Calculated properties

strontium peroxide [C2, monoclinic]
functional: r2SCAN
average volume per atom: 15.0 Å^3/atom
lab value: SrO2 (I4/mmm): volume 13.76 Å³/atom (diffraction)

Cr2NbC2 [P63/mmc, hexagonal]
functional: r2SCAN
mass per unit volume: 6.54 g/cc
cohesive energy E_c: 5.91 eV/atom
electronic density of states at the Fermi level N(E_F): 0.305 per eV per atom

Ni2Cu2O5 [P2/m, monoclinic]
functional: r2SCAN+U
mass per unit volume: 6.28 g/cc
electronic density of states at the Fermi level N(E_F): 0.134 per eV per atom

ZrHf4C5 [I4/m, tetragonal]
functional: r2SCAN
modulus of elasticity in shear: 189 GPa
modulus of elasticity in tension: 451 GPa

SnInTe [R-3m, rhombohedral], start: HSE06
functional: G0W0@HSE06 with spin-orbit coupling
G0W0 class margin: 0.15 eV
E_inv (G0W0, negative for inverted bands): 0.15 eV
persistent inversion energy in the single-shot GW approximation: 0.15 eV

CrAlSc3N5 [P3m1, trigonal]
functional: r2SCAN
magnetic moment: 0.00 μB/atom

BaRh2Si2 [I4/mmm]
functional: r2SCAN
average volume per atom: 20.6 Å^3/atom

Ru2NaK2RbO8 [P21/c, monoclinic]
functional: HSE06
computed smallest direct gap: 2.40 eV